Within vdW-DF-cx, rucklidgeite (Bi2PbTe4) (space group R-3m) is found to have a mean atomic volume of 34 Å^3/atom. CoErB (space group Pnma) was studied in r²SCAN, where its mean atomic volume equals 14 Å^3/atom. Within r²SCAN, struvite-(K) (KMgPO4·6H2O) is found to have a mean atomic volume of 9 Å^3/atom. In experiments on KMgPO4·6H2O (Pmn21), the volume is 9.47 Å³/atom (diffraction). SnCsSeS2 (space group P-1) was studied in r²SCAN+rVV10, where its mean atomic volume equals 31 Å^3/atom. Within r²SCAN+rVV10, VCo2B4 (space group Immm) is found to have a mean atomic volume of 8 Å^3/atom. Within HSE06, Mo3Ni2O8 (space group P63mc) is found to have a mean atomic volume of 11 Å^3/atom. Ni7Tc (space group Fm-3m) was studied in OFR2, where its mean atomic volume equals 11 Å^3/atom. Within r²SCAN, Cu2HgGeSe2S2 (space group C2) is found to have a mean atomic volume of 21 Å^3/atom.